scheelite-type barium tungstate; r2SCAN; α_a (300 K): 6.2 ppm/°C; coefficient of linear thermal expansion (CLTE) parallel to b at room temperature: 6.2 ppm/°C; c-axis CTE at room temperature: 22.0 ppm/°C; vs lab value: linear thermal expansion coefficient = 10.95 10⁻⁶/K (single crystal, in the basal plane, 303.15 to 1423.15 K, dilatometry), linear thermal expansion coefficient = 35.11 10⁻⁶/K (single crystal, along c, 303.15 to 1423.15 K, dilatometry)